Calculated properties

[HSE06] orthorhombic LaGaO3 in Pnma, on the r2SCAN structure: calculated energy gap = 5.41 eV; vs measured: band gap 4.4 eV (orthorhombic perovskite)
[optB86b-vdW] PbVO2(SeO3)F in Pbca, #61: calculated energy gap = 2.66 eV; vs measured: PbVO2(SeO3)F (orthorhombic): band gap 2.69 eV
[G0W0 from PBE] thorium oxide sulfide (ThOS) in P4/nmm, #129, with r2SCAN cell and atomic positions: calculated energy gap = 2.50 eV; vs measured: band gap 2.22 eV (single crystal, single-crystal optical absorption)
[r2SCAN+U, with Yb²⁺ and U = 5 eV] ytterbium hexaboride (YbB6) in Pm-3m, #221, with r2SCAN cell and atomic positions: calculated energy gap = 0.00 eV; vs measured: band gap 0.3 eV (approximate, B 2p to Yb 5d)
[AM05] wurtzite InN in P63mc: calculated energy gap = 0.00 eV; vs measured: band gap 0.7 eV (photoluminescence)
[BEEF-vdW] KBH4 in P42/nmc: calculated energy gap = 6.38 eV
[G0W0 from r2SCAN, plus r2SCAN's shift by spin-orbit coupling] chalcopyrite AgAlS2 in I-42d, on the r2SCAN structure: calculated energy gap = 3.43 eV; vs measured: band gap 3.13 eV (chalcopyrite)
[HISS] rhombohedral diantimony tritelluride in R-3m, #166, geometry from r2SCAN plus rVV10 nonlocal correlation: calculated energy gap = 0.56 eV; vs measured: band gap 0.3 eV (300 K)